DFT results

rhombohedral LaBaNO (R3m, #160) / DFT-PBEsol / electron band mass 0.76 m_e
trigonal TaMoTiC3 (P3m1, #156) / MS2 / N(E) within ~0.2 eV of EF 0.398 states/eV per atom
scheelite-type NaO4I (I41/a), -0.5% biaxial strain in the (001) plane / DFT-PBEsol / strain perpendicular to the (001) plane 0.384 %
K2Mg2SbBi (I-4m2) / MACE-MPA-0 (machine-learned potential) / K0 22 GPa
C10H10Cl4N2Pt (C2/m) / r2SCAN+D3(BJ) / a-axis length 10.18 Å / b-axis length 11.69 Å / length of lattice vector c 6.706 Å / mass per unit volume 2.664 g/cm3 / mean distance to the closest neighbouring atom 1.323 Å / lattice angle β of the conventional cell 129.4 ° [experiment: b = 11.695 Å (single crystal, 173 K, single-crystal X-ray diffraction, on the paper's own axes)]
orthorhombic SnMg2K4Si (Amm2, #38) / evGW@r2SCAN / calculated smallest valence-to-conduction band gap at the same k-point 1.022 eV
Co7Pd2 (P-62m) / PET-OMat-S (machine-learned potential) / enthalpy of formation 0.11 eV atom⁻¹
orthorhombic MgCdSeTe (Pmn21, #31) / DFT (r2SCAN) / electron band mass 0.16 m_e